Q: What does DFT-PBEsol give for cubic MnTiF6 (Fm-3m, cubic) (biaxially strained by -1% in the (111) plane) (remark: doubtful)?
A: The hole mass (harmonic mean over directions) is 1.379 m_e.

Task: estimate the WC result for rhombohedral ZnAlPSe (R3m, rhombohedral).
Answer: lowest optical phonon at the zone centre (negative if imaginary) 73.99 cm⁻¹

Q: What does DFT (LDA) give for trigonal Rh4NiCu (P3m1, trigonal)?
A: The formation energy is 0.1 eV per atom.

Task: estimate the MS-PBEl result for tetragonal ScRh5Sb (P4/mmm, tetragonal) (cell parameters taken from ScPd5Sb).
Answer: density of states within about 0.2 eV of the Fermi level 0.922 states/eV per atom

Q: What does SOGGA give for Cu2PbSeS2 (Cc) (on the lattice of Cu2GeSeS2)?
A: The density of states within about 0.4 eV of the Fermi level is 0.398 states/eV per atom.

Task: estimate the DFT (LDA) result for trigonal ZrSnSe2Te2 (P-3m1, trigonal) (biaxially strained by +3% in the (0001) plane).
Answer: density of states within about 0.2 eV of the Fermi level 0.296 states/eV per atom

Q: What does PET-OMAD-S (machine-learned potential) give for monoclinic Zr4HfAlN6 (C2/m, monoclinic)?
A: The volume is 13 Å³ per atom.

Q: What does PBEsol+U give for triclinic CuV2O6 (P-1, triclinic) (biaxially strained by -2.4% in the (001) plane)?
A: The computed band gap is 1.8 eV.

Task: estimate the MS2 result for tetragonal Zr3Au2In (P4/mmm, tetragonal) (uniaxial [001] strain of +2%) (remark: doubtful).
Answer: energy relative to the unstrained cell 2.982 meV/atom

Q: What does rev-vdW-DF2 give for GeAs4STe6 (P-3m1) (+1.5% biaxial strain in the (0001) plane)?
A: The energy relative to the unstrained cell is 3.196 meV/atom and the mean in-plane stress, positive in tension is 1.266 GPa.

Q: What does DFT (r2SCAN) give for ZrTe (P-6m2)?
A: The lattice constant a is 3.807 Å, the lattice constant c is 3.869 Å, the density is 7.485 g/cm³, the mean distance to the nearest neighbour is 2.928 Å and the shortest distance from Zr to another atom is 2.928 Å.
Measurements on it find a = 3.76, c = 3.86 Å (powder).

Task: estimate the DFT (LDA) result for MgMnF6 (Fm-3m) (spins parallel).
Answer: volume 13 Å³ per atom

Q: What does HSE12s give for an ultrathin sheet of MgCl2 (strained -0.5% along both in-plane axes)?
A: The ionization energy is 9.4 eV.

Task: estimate the rVV10 result for C2H18CdN2O12S2 (P-1).
Answer: volume 9 Å³ per atom
In the lab, it shows a volume of 9.09 Å³/atom (293 K, diffraction).

Q: What does PBEsol+DMFT give for rhombohedral NiZrO3 (R-3, rhombohedral)?
A: The largest lasting moment of a d shell in the paramagnet is 1.877 μB and the largest instantaneous moment of a d shell is 1.914 μB.

Q: What does TPSS give for MgGa (C2/m)?
A: The density of states within about 0.2 eV of the Fermi level is 0.369 states/eV per atom and the mean Fermi velocity is 10.65 10⁵ m/s.

Q: What does DFT-PBEsol give for hexagonal Na2AgAuTe2 (P-6m2, hexagonal)?
A: The elastic constant C33 is 23.24 GPa, the elastic constant C44 is 7.37 GPa, the Poisson's ratio (Hill average) is 0.335, the longitudinal speed of sound in a polycrystal is 2.784 km/s, the transverse speed of sound in a polycrystal is 1.386 km/s and the elastic Debye temperature is 156.5 K.

Task: estimate the DFT (LDA) result for trigonal Hf2SnV2Se10 (P-3m1, trigonal).
Answer: elastic constant C13 16.10 GPa, elastic constant C33 56.20 GPa, elastic constant C44 15.17 GPa, largest spin moment on one atom 1.114 μB, magnetocrystalline anisotropy (positive for an easy axis) -0.016 meV/atom and magnetocrystalline anisotropy per volume (positive for an easy axis) -0.117 MJ/m³

Q: What does BEEF-vdW give for cubic Ti3Ru (Fm-3m, cubic) (at a pressure of 7.5 GPa)?
A: The magnetic moment is 0.4 μB per atom.

Q: What does r2SCANh give for tetragonal ordered PbZnSe0.5Te1.5 (P-4m2, tetragonal)?
A: The onset of strong absorption (10 per μm) is 1.954 eV, the reflectance at 589 nm is 32.74 %, the refractive index at 589 nm is 3.550, the extinction coefficient at 589 nm is 0.640, the refractive index at 193 nm is 1.361 and the extinction coefficient at 193 nm is 2.033.

Q: What does hybrid DFT (HSE06) give for NaAs3O4I2 (Amm2)?
A: The lattice constant a is 5.167 Å, the lattice constant b is 5.217 Å, the lattice constant c is 13.28 Å, the density is 5.248 g/cm³, the mean distance to the nearest neighbour is 2.258 Å and the shortest distance from O to its first shell of neighbours is 1.928 Å.

Q: What does rVV10 give for orthorhombic C2N2S2Se (Pnma, orthorhombic) (at a pressure of 1.5 GPa)?
A: The electron effective mass is 0.71 electron masses.

Q: What does DFT-PBEsol give for orthorhombic Sn2ZnS2Se (Cmc21, orthorhombic)?
A: The electron effective mass is 0.51 electron masses.

Task: estimate the HISS result for hexagonal Ti6SnBi2 (P-62m, hexagonal) (cell parameters taken from Zr6SnBi2).
Answer: density of states within about 0.2 eV of the Fermi level 0.471 states/eV per atom